Calculated properties

Within DFT (r2SCAN), the Fe-Mn-Ni compound Fe$_3$Mn$_2$Ni$_5$ (space group P3m1) is found to have a magnetization M of 1.77 μB per atom.
the titanium chloride TiCl$_2$ (space group Fmm2) (+0.5% biaxial strain in the (010) plane) was studied in rVV10, where its energy difference ΔE with respect to the unstrained lattice equals 0.482 meV/atom and its average in-plane stress (tensile positive) equals 0.776 GPa.
Within hybrid DFT (HSE06), GaIn$_5$P$_4$Sb$_2$ (space group Pm) is found to have a calculated E$_{gap}$ of 0.27 eV.
Within RPA@PBEsol, L12 AlFe$_3$ (remark: doubtful: it includes the strain energy of another functional's geometry) is found to have a formation enthalpy of -0.18 eV/atom. Experimentally, AlFe3 (Fm-3m) has a formation enthalpy of -78 kJ/mol (assessed experimental data).
Fe$_2$BaP$_4$O$_{14}$ (space group C2/c) was studied in hybrid DFT (HSE06) (remark: not the ground state), where its calculated E$_{gap}$ equals 3.80 eV.
Within DFT (r2SCAN), the silver gallium selenide AgGaSe$_2$ (space group P$\bar{4}$m2) is found to have a calculated E$_{gap}$ of 0.35 eV. In the lab, AgGaSe2 (chalcopyrite, I-42d) shows a band gap of 1.8 eV (298 K, direct).
RhSb2 (space group P21/c) (-2.4% uniaxial strain along [100]) was studied in DFT (r2SCAN) (remark: doubtful: the gap is so narrow that the bands may be crossed or inverted), where its calculated direct band gap equals 0.230 eV.
CTe$_2$ (space group Ibam) was studied in rVV10, where its K$_0$ equals 10 GPa.
Within r²SCAN+rVV10, the W-Cu compound W$_5$Cu (space group P4/mmm) is found to have a density of states within about 0.2 eV of the Fermi energy of 0.525 states/eV per atom.
Within DFT (r2SCAN), SnGeSe$_2$ (space group P$\bar{1}$) is found to have a cell parameter a of 4.109 Å, a length of lattice vector b of 7.102 Å, a lattice parameter c of 7.237 Å, a density ρ of 5.837 g cm⁻³ and a mean nearest-neighbour (NN) spacing of 2.800 Å.
Within PBEsol+D3, AgK$_5$O$_2$Se (space group P4/mmm) (+2% uniaxial strain along [001], other dimensions held) is found to have a m$_e$* of 0.45 m_0.
Within hybrid DFT (HSE06), B20 RuGe (+1.5% uniaxial strain along [001]) (remark: doubtful) is found to have a strong optical absorption onset E$_{onset}$ at 10 μm⁻¹ of 0.652 eV, a 589 nm reflectivity of 50.14 %, a refractive index at a wavelength of 589 nm of 4.831, a 589 nm extinction coefficient of 2.180, a refractive index at a wavelength of 193 nm of 2.694 and a 193 nm extinction coefficient of 2.711.
Within hybrid DFT (HSE06), AuK$_4$I$_2$Cl (space group P$\bar{1}$) is found to have a calculated E$_{gap}$ of 3.58 eV.
Within DFT (r2SCAN), the rubidium lithium silver fluoride RbLiAgF$_6$ (space group P$\bar{3}$1c) (remark: doubtful: the average over energy may be far from the value at the Fermi level itself, and can even change the other way) is found to have a density of states within about 0.4 eV of the Fermi energy of 0.605 states/eV per atom.
Within revTPSS, the Sc-Ir-Co compound Sc$_2$IrCo (space group P4/mmm) is found to have a density of states within about 0.2 eV of the Fermi energy of 0.356 states/eV per atom, a Fermi velocity averaged over the Fermi surface of 5.720 10⁵ m/s, a DOS spin polarization near E$_F$ of 36.83 % and a highest spin magnetic moment among all atomic sites of 0.746 Bohr magnetons.
GeC$_2$N$_2$Se$_2$ (space group P$\bar{1}$) was studied in evGW0@r²SCAN, where its calculated direct band gap equals 3.543 eV.
polar orthorhombic ZrO$_2$ (+3% shear strain between [010] and [100]) was studied in DFT (PBEsol) (remark: doubtful), where its m$_e$* equals 1.75 m_0.
Within DFT (PBEsol), La2CoFeSi4 (space group Amm2) is found to have a density of states within about 0.2 eV of the Fermi energy of 0.510 states/eV per atom.
Within rSCAN, GeHfO$_3$ (space group R3m) is found to have a m$_e$* of 0.66 m_0.
Within PBEsol+DMFT, the Ru-Ir-Co compound RuIrCo (space group P3m1) is found to have a maximum PM-phase persistent d-shell moment of 0.649 Bohr magnetons, an instantaneous d-shell moment (maximum over sites) of 1.603 Bohr magnetons and a m*/m$_{band}$ of 1.714.
the Zr-Ir-Al compound ZrIrAl (space group P$\bar{6}$2m) was studied in SevenNet-l3i5 (machine-learned potential), where its VRH shear modulus G equals 17.85 GPa, its Young's modulus (Voigt–Reuss–Hill average) equals 51.44 GPa, its single-crystal elastic constant C11 equals 210.2 GPa, its single-crystal elastic constant C12 equals 166.8 GPa, its single-crystal elastic constant C13 equals 148.2 GPa and its single-crystal elastic constant C33 equals 133.4 GPa.
Within DFT (PBEsol), BiCa$_4$Te$_2$Br (space group Cccm) (remark: doubtful: the gap is so narrow that the bands may be inverted) is found to have a directionally averaged hole effective mass (harmonic mean) of 0.225 m_0.
V5CuC2 (space group Immm) (on the lattice of V5AuC2) was studied in r²SCAN+SOC, where its density of states within about 0.2 eV of the Fermi energy equals 0.636 states/eV per atom.
the Ca-La-Ga-Sn compound CaLaGaSn (space group Amm2) was studied in DFT (LDA), where its density of states within about 0.2 eV of the Fermi energy equals 0.526 states/eV per atom and its Fermi velocity averaged over the Fermi surface equals 3.161 10⁵ m/s.
alpha-Al$_2$SrO$_4$ (-1.5% biaxial strain in the (100) plane, other dimensions held) was studied in MACE-MPA-0+D3(BJ) (machine-learned potential), where its energy difference ΔE with respect to the unstrained lattice equals 3.235 meV/atom and its average in-plane stress (tensile positive) equals -2.561 GPa.
the molybdenum indium oxide Mo$_3$InO$_9$ (space group P6mm) (+2.4% uniaxial strain along [0001]) was studied in DFT (r2SCAN), where its density of states within about 0.4 eV of the Fermi energy equals 0.200 states/eV per atom, its DOS spin polarization near E$_F$ equals 70.69 %, its highest spin magnetic moment among all atomic sites equals 0.324 Bohr magnetons, its energy difference ΔE with respect to the unstrained lattice equals 1.365 meV/atom and its uniaxial tensile stress (negative in compression) equals 1.487 GPa.
TlKIn2O2 (space group Cm) was studied in DFT (r2SCAN), where its density ρ equals 6.183 g cm⁻³, its mean nearest-neighbour (NN) spacing equals 2.415 Å, its cell parameter a equals 12.64 Å, its length of lattice vector b equals 3.445 Å, its lattice parameter c equals 6.464 Å and its β angle of the conventional unit cell equals 105.5 deg.
Within WC, KNaTa2O6 (space group Amm2) (+1.5% biaxial strain in the (100) plane) is found to have a calculated E$_{gap}$ of 2.31 eV.
AuZnAs (space group P63mc) was studied in DFT (r2SCAN), where its lowest zone-center optical phonon frequency (negative if imaginary) equals 32.15 1/cm.
Within EAM (force field), CoPt4Ni3 (space group I4/mmm) (remark: without LO-TO splitting) is found to have a highest-frequency Γ mode without LO–TO splitting of 245 1/cm.
Within vdW-DF-cx, TiNbCo5Pt (space group Pmm2) (remark: doubtful: the average over energy may be far from the value at the Fermi level itself, and can even change the other way) is found to have a density of states within about 0.2 eV of the Fermi energy of 0.952 states/eV per atom.
PbCO$_3$ (space group Pmmn) was studied in DFT (LDA), where its V/N equals 11.5 Å³ per atom. Experimentally, PbCO3 (Pnma) has a volume of 13.54 Å³/atom (diffraction).